DFT results

Q: What does LDA give for Ni₂Co₄MoTa (No. 38) (+0.8% biaxial strain in the (010) plane)?
A: The magnetic moment is 0.1 μB/atom.

Q: What does rVV10+U give for MnCdAsCl (No. 187)?
A: The magnetic moment is 1.3 μB/atom.

Task: estimate the LAK result for MnAl (manganese aluminum) (No. 221) (on the lattice of MnRh).
Answer: magnetic moment 1.8 μB/atom

Task: estimate the r²SCAN result for Ni₂RbCs₂F₉ (No. 194).
Answer: magnetic moment 0.1 μB/atom

Q: What does GGA-PBE give for Ni₃Pt₃Fe₂ (No. 99) (-2% biaxial strain in the (001) plane)?
A: The magnetic moment is 1.2 μB/atom.

Task: estimate the GGA-PBE result for a freestanding sheet of SnGeRhVTe₆ (+2.4% biaxial strain in its plane).
Answer: magnetic moment 0.2 μB/atom

Task: estimate the GGA-PBEsol result for Sn₃MoS₈ (No. 166) (-3.6% biaxial strain in the (11-20) plane) (remark: doubtful: differences from other cells or methods may come from unequal k-meshes, smearings or other settings).
Answer: magnetic moment 0.1 μB/atom

Q: What does r²SCAN give for La4Cr2Os4O19 (I222)?
A: The magnetic moment is 0.0 μB/atom.

Task: estimate the GGA-PBEsol result for FeMnBr₆ (No. 146) (+3.6% biaxial strain in the (0001) plane).
Answer: magnetic moment 0.1 μB/atom

Q: What does GGA-PBEsol give for Ir₂Co (No. 164) (+1% biaxial strain in the (0001) plane) (remark: doubtful)?
A: The magnetic moment is 0.5 μB/atom.

Task: estimate the r²SCAN result for V₂CuMn₃O₉ (No. 158).
Answer: magnetic moment 0.9 μB/atom

Task: estimate the GGA-PBE result for TiCrN2 (P3m1) (+0.75% uniaxial strain along [0001]).
Answer: magnetic moment 0.6 μB/atom

When unstrained Fe0.25Co0.25Ni0.25Pt0.25 (alloy, Fm-3m) is measured, the saturation moment per atom is 1.464 μB (magnetization isotherm at 50 K).
Task: estimate the GGA-PBEsol result for FeCoPtNi (Pmmm) (-1% uniaxial strain along [010]).
Answer: magnetic moment 1.4 μB/atom

Q: What does GGA-PBEsol give for VTi₃O₆ (No. 146)?
A: The magnetic moment is 0.1 μB/atom.

Task: estimate the GGA-PBEsol result for Pd₅CoFe₂ (No. 123) (+1.5% biaxial strain in the (100) plane).
Answer: magnetic moment 1.2 μB/atom

Task: estimate the GGA-PBE result for Sn₂Mn₂Ge (No. 64).
Answer: magnetic moment 1.1 μB/atom

Q: What does GGA-PBEsol give for RuTiSr₂O₆ (No. 87) (+3% uniaxial strain along [001])?
A: The magnetic moment is 0.2 μB/atom.

Q: What does WC give for SrCaRu2O6 (I-42m)?
A: The magnetic moment is 0.4 μB/atom.

Q: What does GGA-PBEsol give for Ni₂PbO₃ (No. 65)?
A: The magnetic moment is 0.1 μB/atom.

In experiments on FeF2 (amorphous), the saturation moment per atom is 1.3 μB (film, approximate; saturated at high field, below 21 K, magnetization).
Q: What does r²SCAN give for rutile FeF2 (P42/mnm) (+1% biaxial strain in the (001) plane)?
A: The magnetic moment is 0.0 μB/atom.

When unstrained Mn3Ge (D0_22, I4/mmm) is measured, the saturation moment per atom is 0.23 μB (298 K, composition Mn3.4Ge).
Task: estimate the SCAN result for Mn₃Ge (No. 221) (on the lattice of Ni3Ge).
Answer: magnetic moment 1.4 μB/atom

Task: estimate the LDA result for GdO (gadolinium monoxide) (No. 160).
Answer: magnetic moment 0.0 μB/atom

Task: estimate the WC result for MnSe (I-4m2) (-1.2% biaxial strain in the (110) plane).
Answer: magnetic moment 0.0 μB/atom

Task: estimate the GGA-PBE result for Cr₄TaC₅ (No. 166) (spins alternating (11-20) planes).
Answer: magnetic moment 0.0 μB/atom

Task: estimate the GGA-PBEsol result for CrHfCN (Cm).
Answer: magnetic moment 0.0 μB/atom

Q: What does GGA-PBE give for MnCoPd3Pt3 (Pmm2) (+2.25% shear strain between [010] and [100])?
A: The magnetic moment is 1.0 μB/atom.

Task: estimate the WC result for antiperovskite GaFe₃C (spins ferromagnetic).
Answer: magnetic moment 0.6 μB/atom

Task: estimate the GGA-PBEsol result for Ni₂PdCo₂ (No. 166) (at 10 GPa).
Answer: magnetic moment 1.0 μB/atom

Task: estimate the r²SCAN result for NiCu₂F₄ (No. 74).
Answer: magnetic moment 0.3 μB/atom

Q: What does GGA-PBE give for CrCuOS (No. 6) (+1.2% shear strain between [010] and [100])?
A: The magnetic moment is 0.0 μB/atom.

Task: estimate the vdW-DF-cx result for GaV₆Si (No. 200).
Answer: magnetic moment 0.2 μB/atom

Q: What does WC give for Cu₂CdMgO₄ (No. 6) (Pm order with 62% unlike pairs)?
A: The magnetic moment is 0.0 μB/atom.